DFT results

trigonal HfSiC₂ (P3m1, No. 156), 6 GPa by DFT (PBEsol) -> volume 12.5 Å³ per atom
tetragonal AuTa (P4/mmm, No. 123) by PET-OMAD-S (machine-learned potential) -> volume 16.9 Å³ per atom
tetragonal OsO₂ (P4₂/mnm, No. 136), 7.5 GPa by DFT (PBE) -> volume 10.5 Å³ per atom [measured: OsO2 (P42/mnm) at ambient pressure: volume = 10.75 Å³/atom (diffraction)]
cubic ordered InSb₀.₇₅As₀.₂₅ (P4̄3m, No. 215) by DFT (PBEsol) -> volume 33.0 Å³ per atom
argutite (GeO₂), +1% (001) biaxial strain by PET-OMAD-S (machine-learned potential) -> volume 9.5 Å³ per atom [measured: unstrained GeO2 (P42/mnm): volume = 9.22 Å³/atom (diffraction)]
KMgP (P4/nmm) by DFT (PBEsol) -> volume 24.5 Å³ per atom
tetragonal ZrTiN (P4/nmm, No. 129) by DFT (PBEsol) -> volume 13.6 Å³ per atom
cubic Y₄Bi₃As (Pm3̄m, No. 221) by DFT (PBEsol) -> volume 28.8 Å³ per atom
hexagonal ZrHfNb₂N₄ (P6̄m2, No. 187) by r2SCAN meta-GGA -> volume 11.2 Å³ per atom
cooperite (PtS), 7.5 GPa by DFT (PBEsol) -> volume 17.4 Å³ per atom [measured: PtS (P42/mmc) at ambient pressure: volume = 18.36 Å³/atom (diffraction)]
tetragonal TiTaAl₂ (P4/mmm, No. 123) by MACE-MPA-0 (machine-learned potential) -> volume 16.4 Å³ per atom
fluorite-type PtAl2 (Fm-3m), +1.5% biaxial strain in the (110) plane by r2SCAN meta-GGA -> volume 17.4 Å³ per atom [measured: unstrained PtAl2 (Fm-3m): volume = 17.20 Å³/atom (diffraction)]
trigonal GaAlBP₃ (P3m1, No. 156) by DFT (PBEsol) -> volume 17.3 Å³ per atom
tetragonal B₃P₂Sb (I4̄m2, No. 119) by DFT (PBE) -> volume 14.0 Å³ per atom
cubic NbV (Pm3̄m, No. 221) by r2SCAN meta-GGA -> volume 15.7 Å³ per atom
SrGaSiH (P3m1), +2.4% biaxial strain in the (0001) plane by DFT (PBEsol) -> volume 18.5 Å³ per atom [measured: unstrained SrGaSiH (P3m1): volume = 19.00 Å³/atom (diffraction)]
CuAu-I Ga₀.₅Al₀.₅As, uniaxially strained by +0.8% along [001] by DFT (PBEsol) -> volume 22.8 Å³ per atom
orthorhombic TiMo (Cmmm, No. 65) by DFT (PBE) -> volume 16.0 Å³ per atom
rock-salt ScSb, -1% (110) biaxial strain by DFT (PBEsol) -> volume 24.1 Å³ per atom [measured: unstrained ScSb (Fm-3m): volume = 24.87 Å³/atom (diffraction)]
cubic ZnTe, 2 GPa by PET-OMAD-S (machine-learned potential) -> volume 27.0 Å³ per atom [measured: ZnTe (F-43m) at ambient pressure: volume = 28.22 Å³/atom (diffraction)]
B2 RuSi by DFT (PBE) -> volume 12.7 Å³ per atom
hexagonal close-packed Sr by PET-MAD-S 1.6 (machine-learned potential) -> volume 57.2 Å³ per atom [measured: Sr (Fm-3m): volume = 56.32 Å³/atom (diffraction)]
tetragonal TiSiO₄ (I4̄m2, No. 119) by DFT (PBEsol) -> volume 10.1 Å³ per atom
zinc-blende CdSe (F4̄3m, No. 216) by DFT (PBEsol) -> volume 28.1 Å³ per atom [measured: CdSe (P63mc): volume = 28.05 Å³/atom (diffraction)]
trigonal ordered Ga₀.₅Al₀.₅N (P3m1, No. 156), +1% (0001) biaxial strain by PET-OMAD-S (machine-learned potential) -> volume 11.1 Å³ per atom
antifluorite Mg₂Si, uniaxially strained by -1.5% along [001] by r2SCAN+rVV10 -> volume 20.8 Å³ per atom [measured: unstrained Mg2Si (Fm-3m): volume = 21.22 Å³/atom (diffraction)]
zinc-blende BeS (F4̄3m, No. 216), uniaxially strained by -1.5% along [111] by DFT (PBE) -> volume 14.4 Å³ per atom
rock-salt SrTe (Fm3̄m, No. 225) by MS2 -> volume 37.5 Å³ per atom
trigonal CaMg₂P₂ (P3̄m1, No. 164) by r2SCAN meta-GGA -> volume 21.6 Å³ per atom
tetragonal TiTaCN (P4/mmm, No. 123) by DFT-LDA -> volume 10.0 Å³ per atom
antifluorite Li₂Te by PET-MAD-S 1.6 (machine-learned potential) -> volume 22.8 Å³ per atom [measured: volume = 22.93 Å³/atom (diffraction)]
tetragonal K₂IF (P4/mmm, No. 123) by PBE+D3(BJ) -> volume 34.6 Å³ per atom